KFe3(HPO4)2(H2PO4)F2 (C2/c): theory against experiment

Volume. Calculations give 11.22 Å³/atom with r2SCAN+U. In the lab it is 11.20 Å³/atom (293 K, diffraction).